DFT results

Calculations on a (001) film of ScPdIn2 (about 11 Å thick (on the ordered crystal's own axes), with Mg for the outermost In) with PBEsol yield a mean nearest-neighbour distance of 2.734 angstrom, a vertical distance between the top and bottom atoms of 10.23 angstrom and a first-neighbor distance from a substitutional site to the film's host atoms of 2.656 angstrom.
With r2SCAN, we obtain for Cu_{Ni} in MnFe₂Ni (space group P4mm, #99) (1 of 9 replaced) (remark: doubtful: it includes the strain energy of another functional's geometry) a substitution energy of 0.53 eV.
With PBEsol, we obtain for Si substituting for C (site 2 of 2) in HfNb2Ti3C6 (space group C2/m) (1 in 18) an electronic DOS in a window of about ±0.4 eV centered on the Fermi energy of 0.290 states/eV per atom.
With PET-OMat-S (machine-learned potential), we obtain for La3PuBr12 (space group P-6) an arithmetic mean of the Voigt and Reuss shear moduli of 13.24 GPa, a modulus of elasticity (Hill average) of 33.86 GPa, a highest zone-center phonon frequency of the computed cell of 154.4 1/cm, a ΔE_mix vs. P63/m PuBr₃ and P63/m LaBr₃ of 0.378 meV per atom, a Poisson's ratio (Hill) of 0.279 and a longitudinal acoustic velocity (polycrystalline average) of 2.859 km/s.
Calculations on InSiS3 (space group P-31m) with r²SCAN+D3(BJ) yield a ΔE_f of -0.80 eV/atom.
With r²SCAN+D3(BJ), we obtain for the (110) surface of Sc4RuZn (space group P4/mmm) (9.1 Å film) a work function φ of 3.69 eV.
Calculations on SnSi₄Ge₅ (space group R3m, #160) with optB88-vdW yield an electronic DOS in a window of about ±0.4 eV centered on the Fermi energy of 0.057 states/eV per atom.
With HSE06+D3, we obtain for InBr₃ (space group C2/m, #12) an a-axis lattice constant of 6.794 angstrom, a b of 11.76 angstrom, a unit-cell parameter c of 6.913 angstrom, a mass density of 4.497 g/cc, a mean nearest-neighbour distance of 2.689 angstrom and an average distance between In and its 6 nearest neighbours of 2.689 angstrom. In the lab, InBr3 (C2/m) shows a = 6.646, b = 11.641, c = 6.633 Å (diffraction, on the paper's own axes) and a density of 4.74 g/cm³ (monoclinic).
With r²SCAN+rVV10, we obtain for Cd_{Mg} (next to 3 Ir and 5 Rh) in Mg₄IrRh₃ (space group R-3m, #166) (1 of 16 replaced) an electronic DOS in a window of about ±0.4 eV centered on the Fermi energy of 0.709 states/eV per atom.
Calculations on a neutral O interstitial in Fr3As (space group P63/mmc) (24-atom cell) with TASK yield an electronic DOS in a window of about ±0.4 eV centered on the Fermi energy of 1.180 states/eV per atom.
With OFR2, we obtain for Sb substituting for Si in Ir2AuSi2 (space group I4/mmm) (1 in 18) an electronic DOS in a window of about ±0.4 eV centered on the Fermi energy of 0.200 states/eV per atom.
With HISS, we obtain for the (1 0 0) surface plane of Sn₃Ge₄ (space group C2/m, #12) (d_slab = 14.1 Å, hydrogen termination) a computed E_g (direct) of 0.751 eV.
With PBEsol, we obtain for neutral V_{S} in a sheet of Hf₃S₂SeTe₃ (supercell size: 36 atoms) (remark: doubtful) a total spin moment per cell of 0.466 μB and a max. atomic spin moment m_s of 0.026 μB.
With r2SCAN, we obtain for Pb_{Hg} in metacinnabar (HgS) (1 of 16 replaced) an a-axis lattice constant of 5.965 angstrom, a mean distance between the dopant and its 4 nearest neighbours of 2.810 angstrom and a per-atom volume change ΔV/V_0 of 1.879 %.
With LDA, we obtain for Ni₃Pt (space group P6₃/mmc, #194) a magnetization M of 0.58 μB/atom. Measurements on Ni0.75Pt0.25 (alloy) find a saturation moment per atom of 0.44 μB.
With r2SCAN, we obtain for W_{Co} (12-fold site) in Co₂Al₅ (space group P6₃/mmc, #194) (1 of 8 replaced) a substitution energy of 2.03 eV.
Calculations on Ti₂TaGe₂ (space group P4/mbm, #127) with BEEF-vdW yield a ΔE_f of -0.56 eV/atom.
With MACE-MPA-0 (machine-learned potential), we obtain for a neutral Al-on-In antisite (site 1 of 5) in In5AlPSb5 (space group P1) (36-atom cell, from the pure elements) an E_form of -0.19 eV.
With r2SCAN, we obtain for a neutral Ti vacancy (site 2 of 2) in Ti4InN2S (space group P-6m2) (32-atom cell) an electronic DOS in a window of about ±0.4 eV centered on the Fermi energy of 0.464 states/eV per atom.
Calculations on Gd substituting for Ti in cubic SrTiO3 (space group Pm-3m) (25% Gd) with PBEsol yield a total spin moment per cell of 6.052 μB and a max. atomic spin moment m_s of 6.540 μB.
With PBEsol, we obtain for Sn_{V} (site 1 of 3) in HfZr₃V₃N₇ (space group R3m, #160) (doped with 16.7% tin) an electronic DOS in a window of about ±0.4 eV centered on the Fermi energy of 0.482 states/eV per atom.
Calculations on Mo2STe3 (space group Pm) with r²SCAN+rVV10 yield an electronic DOS in a window of about ±0.4 eV centered on the Fermi energy of 0.306 states/eV per atom.
Calculations on Si_{Ti} in Ti₂Rh (space group I4/mmm, #139) (1 of 18 replaced) with r2SCAN yield an electronic DOS in a window of about ±0.4 eV centered on the Fermi energy of 0.585 states/eV per atom.
With PBEsol, we obtain for the (1 1 0) surface plane of Zr₃Te (space group P4/mmm, #123) (10.5 Å slab) a surface energy per unit area of 1.39 J/m².
Calculations on neutral Ni_{Fe} (next to 4 Co, 4 Ni and 4 Pt) in Fe₂CoPt₂Ni₃ (space group P4mm, #99) (supercell size: 32 atoms) with r²SCAN+rVV10 yield an electronic DOS in a window of about ±0.4 eV centered on the Fermi energy of 0.717 states/eV per atom, a near-E_F spin polarization of -55.76 %, a total spin moment per cell of 41.84 μB and a max. atomic spin moment m_s of 3.306 μB.
With r2SCAN, we obtain for CaCuZnAl (space group R3m, #160) a computed band-gap energy of 0.00 eV.
With HSE06, we obtain for Hf substituting for Ca in CaPtPdIn (space group F-43m) (1 in 8) an electronic DOS in a window of about ±0.4 eV centered on the Fermi energy of 0.385 states/eV per atom.
With HSEsol, we obtain for the (1 1 0) surface plane of CaZnP (space group C2/m, #12) (7.4 Å slab) a CBM depth below vacuum of 3.67 eV.
Calculations on the (1 1 0) surface plane of Nb₅CrMn₄ (space group P4/mmm, #123) (8.6 Å slab) with HSE12 (remark: doubtful) yield a work function φ of 4.39 eV.
Calculations on C substituting for N in Fe3PtN (space group Pm-3m) (12.5% C) with LDA yield an electronic DOS in a window of about ±0.4 eV centered on the Fermi energy of 1.098 states/eV per atom, a near-E_F spin polarization of -23.78 %, a total spin moment per cell of 56.36 μB and a max. atomic spin moment m_s of 2.145 μB.
Calculations on Se substituting for P (site 2 of 2) in RbP2H3O6 (space group P-1) (1 in 4) with r2SCAN yield a total spin moment per cell of 1 μB and a max. atomic spin moment m_s of 0.223 μB.
With DD-PBE0, we obtain for ScZn2BiO6 (space group R3) (remark: doubtful) a computed largest spacing between adjacent energy levels near the Fermi level of 3.160 eV.